{"compound": "cubic K2SBr6", "space_group": "Fm-3m, cubic", "method": "PBEsol+D3(BJ)", "energy of formation [eV per atom]": -1.32}
{"compound": "orthorhombic Nb3N", "space_group": "Pnma, orthorhombic", "method": "BEEF-vdW", "calculated band gap [eV]": 0.00}
{"compound": "tetragonal CuAg2Mg", "space_group": "I4/mmm, tetragonal", "system": "(100) facet, slab thickness = 8.0 Å", "method": "HSE", "calculated band gap [eV]": 0.00}
{"compound": "orthorhombic MoP2", "space_group": "Cmc21, orthorhombic", "system": "Pd-for-Mo substitution (PdMo), substitution level 1/12", "method": "r2SCAN+rVV10", "density of states within about 0.4 eV of the Fermi level [states/eV per atom]": 0.206}
{"compound": "trigonal Sn2GeSi5", "space_group": "P3m1, trigonal", "system": "neutral Si self-interstitial (Si_{i}), supercell size: 64 atoms, reference: pure elements", "method": "GGA-PBEsol", "remark": "doubtful", "defect formation energy [eV]": 1.71}
{"compound": "Ga6P4AsSb", "space_group": "P3m1", "system": "Ge substituting for P (site 4 of 4), 1 in 16", "method": "WC", "remark": "doubtful", "net spin moment of the cell [μB]": 0.000, "largest spin moment on one atom [μB]": 0.000}
{"compound": "triclinic Ta2CuO6", "space_group": "P-1, triclinic", "system": "(100) facet, slab thickness = 14.6 Å", "method": "GGA-PBEsol", "remark": "not the ground state", "largest spin moment on one atom [μB]": 0.617}
{"compound": "triclinic Ga3AlLa4O12", "space_group": "P-1, triclinic", "method": "HISS", "mean electron mass [electron masses]": 0.80}
{"compound": "orthorhombic IrSbS", "space_group": "Pca21, orthorhombic", "system": "(100) facet, slab thickness = 9.0 Å", "method": "r²SCAN", "ionization potential [eV]": 4.97}
{"compound": "trigonal Ni2LaMgSi2", "space_group": "P-3m1, trigonal", "method": "GGA-PBEsol", "energy of formation [eV per atom]": -0.65}
{"compound": "tetragonal perovskite TiBaO3", "observed": "band gap 3.3 eV (perovskite, approximate)", "method": "optB88-vdW", "calculated widest gap near the Fermi level [eV]": 1.804, "calculated gap between filled and empty levels [eV]": 1.804}
{"compound": "TiSnS3Se", "space_group": "P3m1", "system": "neutral S vacancy (site 2 of 6), 36-atom cell", "method": "PBE0", "calculated widest gap near the Fermi level [eV]": 1.208, "calculated gap between filled and empty levels [eV]": 1.208}
{"compound": "orthorhombic CuSiO3", "space_group": "Pmma, orthorhombic", "system": "Cr-for-Si substitution (CrSi), substitution level 1/8", "observed": "undoped CuSiO3 (dehydrated dioptase, R-3): band gap 3.52 eV (powder, 300 K, UV-VIS reflectance)", "method": "r2SCAN+rVV10", "remark": "not the ground state; doubtful", "calculated widest gap near the Fermi level [eV]": 0.841}
{"compound": "monoclinic Na3Cs2Br5", "space_group": "C2/m, monoclinic", "method": "HSE", "mean distance from Na to its 4 nearest neighbours [Å]": 2.973}
{"compound": "tetragonal SnVTi", "space_group": "I4/mmm, tetragonal", "system": "(001) facet, slab thickness = 14.3 Å", "method": "PET-MAD-S 1.6 (machine-learned potential)", "surface energy [J/m²]": 1.16}
{"compound": "monoclinic ZrTeS4", "space_group": "P2/m, monoclinic", "system": "ultrathin sheet, 1-layer-thick film", "method": "rVV10", "remark": "doubtful", "mean electron mass [electron masses]": 0.23}
{"compound": "rhombohedral Ni3PtO6", "space_group": "R3, rhombohedral", "system": "neutral antisite Pt on the Ni sublattice (PtNi) (site 2 of 3), simulation box of 40 atoms", "method": "r²SCAN", "net spin moment of the cell [μB]": 4, "largest spin moment on one atom [μB]": 1.636}
{"compound": "hexagonal In3Pd2PtY3", "space_group": "P-62m, hexagonal", "method": "GAM", "density of states within about 0.2 eV of the Fermi level [states/eV per atom]": 0.708}
{"compound": "Ti2Pd3In", "space_group": "P-3m1", "system": "Sc substituting for Ti (next to 3 In, 8 Pd and 3 Ti), 1 in 12", "method": "HSE", "density of states within about 0.4 eV of the Fermi level [states/eV per atom]": 0.579}
{"compound": "triclinic Ti4CO5", "space_group": "P-1, triclinic", "system": "neutral vacant O site (VO) (site 1 of 3), supercell size: 30 atoms, reference: pure elements", "method": "SOGGA11", "remark": "doubtful: it includes the strain energy of another functional's geometry", "defect formation energy [eV]": 4.53}
{"compound": "tetragonal NbK2FrO4", "space_group": "I-42m, tetragonal", "system": "(100) facet, slab thickness = 16.2 Å", "method": "LDA", "ionization potential [eV]": 5.54}
{"compound": "orthorhombic Al3Ga3PSb5", "space_group": "Pmm2, orthorhombic", "system": "neutral vacant Al site (VAl) (site 3 of 3), simulation box of 24 atoms", "method": "HSE", "calculated widest gap near the Fermi level [eV]": 0.500, "calculated gap between filled and empty levels [eV]": 0.000}
{"compound": "tetragonal InAu2Ni", "space_group": "I4/mmm, tetragonal", "system": "(100) facet, slab thickness = 4.0 Å", "method": "r²SCAN", "calculated band gap [eV]": 0.00}
{"compound": "MoSi2-type PdTi2", "space_group": "I4/mmm, tetragonal", "observed": "a = 3.095 Å (MoSi2 type)", "method": "r²SCAN", "lattice constant a [Å]": 3.103, "lattice constant c [Å]": 9.950}
{"compound": "monoclinic Ga2AlLa3Ca6N3", "space_group": "C2/m, monoclinic", "method": "HSE", "energy of formation [eV per atom]": -0.70}
{"compound": "tetragonal SnGa3Pd2Sc6", "space_group": "I4mm, tetragonal", "method": "r²SCAN", "bulk modulus [GPa]": 87}
{"compound": "In3Sn", "space_group": "P4/mmm", "method": "GGA-PBEsol", "remark": "doubtful: the cells may differ in a second way, such as a distortion that only some of them made, so their differences needn't come from the stated change", "lattice constant a [Å]": 4.780, "lattice constant c [Å]": 4.527}
{"compound": "orthorhombic PtTiSi", "space_group": "Pnma, orthorhombic", "system": "neutral antisite Ti on the Si sublattice (TiSi), supercell size: 24 atoms, reference: pure elements", "method": "HSE", "remark": "doubtful: it includes the strain energy of another functional's geometry", "defect formation energy [eV]": 2.73}
{"compound": "orthorhombic Ga5AuTi6", "space_group": "Immm, orthorhombic", "system": "(001) facet, slab thickness = 5.9 Å", "method": "HSE", "density of states within about 0.2 eV of the Fermi level [states/eV per atom]": 0.523}
{"compound": "tetragonal SnHgCu2Te4", "space_group": "I-42m, tetragonal", "system": "Si-for-Te substitution (SiTe), substitution level 1/16", "method": "LDA", "remark": "doubtful: it includes the strain energy of another functional's geometry", "substitution energy [eV]": 1.42}
{"compound": "monoclinic Pb3GeSe4", "space_group": "C2/m, monoclinic", "method": "rVV10", "energy of formation [eV per atom]": -0.31}
{"compound": "TiSe", "system": "(11-20)-cut slab, film thickness ~8 Å", "method": "rev-vdW-DF2", "work function [eV]": 3.98}